Computed values

Calculations on Sr5ZrTi4O15 in R-3m with G0W0 from r2SCAN yield a one-shot GW band gap of 3.89 eV. When SrTi0.8Zr0.2O3 (alloy, Pm-3m) is measured, the band gap is 3.19 eV (nanostructure, UV-visible absorption onset).
Calculations on BaRu₂B₂ in #70 with r²SCAN yield an enthalpy of formation of -0.3 eV/atom.
Calculations on Al_(1−x)Ca_x (x = 0.15%) with 200 nm crystallites and Σ5(310) grain boundaries with PBE segregation energy in McLean's isotherm yield a solute concentration in the bulk of the grains of 0.086 at%.
With r²SCAN, we obtain for scheelite-type PWO in #88 a magnetization M of 0.0 μB/atom.
Calculations on Cu_(1−x)Nb_x (x = 0.15%) with 120 nm crystallites and Σ5(310) grain boundaries with PBE activation and segregation energies in a Korhonen-type stress, solute and void model yield a decimal logarithm of the life in hours of 6.42.
With r²SCAN, we obtain for AlVMoO₇ in #2 a mass density of 3.57 g/cm^3, a decomposition energy ΔE_d (compound minus competing phases) of -2 meV atom⁻¹ and a cohesive energy (E_coh) of 5.92 eV/atom.
With r²SCAN, we obtain for disodium hexafluorozirconate in #71 an enthalpy of formation of -3.6 eV/atom.
With r²SCAN, we obtain for Pd₂Ga in #62 a mean atomic volume of 15 Å3/atom. Experimentally, it has a volume of 14.54 Å³/atom (diffraction).
With r²SCAN, we obtain for Al3BO6 in Cm a magnetization M of 0.0 μB/atom.
With r²SCAN, we obtain for SrSmAl4 in F-43m a mean atomic volume of 22 Å3/atom.
With r²SCAN, we obtain for Pt₃Ga₅Si in #156 an enthalpy of formation of -0.6 eV/atom.
With r2SCAN+rVV10, we obtain for BaLaGa (001) in #59 an E_surf of 0.3 J/m2.
Calculations on a layer of wurtzite-phase GaP 20 micrometres thick containing 4 × 10¹⁵ dopants per cubic centimetre with VASP (PBE) (remark: an upper limit) yield a decimal logarithm of the current density due to tunnelling at breakdown of -20 A/cm².
Calculations on gallium-doped 4H-SiC with a doping concentration of 10^16.7 cm⁻³, grown at 1550 °C, an anion share of 1 and a hydrogen pressure of 10^−1 bar with VASP (PBEsol) (remark: hydrogen from H2 or its compound with the anion, whichever gives it the lower chemical potential; in holes, at the solubility limit) yield a log10 of the maximum achievable doping in cm⁻³ of 18.17.
Calculations on Mg₅OsP₂H₆ in #166 with r²SCAN yield a mean atomic volume of 12 Å3/atom.
Calculations on Pd₂Ag₄Au₃ in #12 with r2SCAN+rVV10 yield an enthalpy of formation of -0.1 eV/atom.
Calculations on rock-salt yttrium monoselenide with r²SCAN yield a theoretical VBM–CBM gap of 0.0 eV. Experiment gives it a band gap of 0 eV (a metal, no gap).
With r²SCAN, we obtain for MgZrN₂ in #156 an enthalpy of formation of -1.5 eV/atom.
Calculations on CuGaAl in #166 with r²SCAN yield a mean atomic volume of 16 Å3/atom.
Calculations on fluorite-type PtSn₂ with r2SCAN+rVV10 yield an enthalpy of formation of -0.5 eV/atom.
Calculations on Li₇LaP₂ in #166 with r²SCAN yield an enthalpy of formation of -0.7 eV/atom.
With r²SCAN, we obtain for Ba₂Pt₂Ag in #64 an enthalpy of formation of -0.7 eV/atom.
With r²SCAN, we obtain for Nb₃WC₄ in #221 a theoretical VBM–CBM gap of 0.0 eV.
Calculations on K₄NaAlO₄ in #82 with PBE yield a magnetization M of 0.0 μB/atom.
Calculations on Ba₆SrO₂(O₂)₅ in #8 with HSE06 yield a theoretical VBM–CBM gap of 3.6 eV.
With r²SCAN, we obtain for Ni₃OsIr₂Pt₂ in #99 an enthalpy of formation of 0.0 eV/atom.
With PBE, we obtain for L10 VPt (101) an electron work function of 5.0 eV.
With r²SCAN, we obtain for Ta₂Au in #67 a magnetization M of 0.0 μB/atom.
With r²SCAN, we obtain for YPd₂Si (101) in #62 an electron work function of 3.1 eV.
Calculations on TlCuWS₄ (100) in #82 (atoms: as cut) with r2SCAN+rVV10 yield a semi-local DFT ionization potential (IP) of 5.78 eV and a χ (semilocal DFT) of 4.29 eV.
With r2SCAN+D4, we obtain for hexagonal molybdenum ditelluride a magnetization M of 0.0 μB/atom.
Calculations on SbO(AsO4) in P212121 with r2SCAN+rVV10, averaged at 300 K yield a direction-averaged hole mass of 7.38 m₀.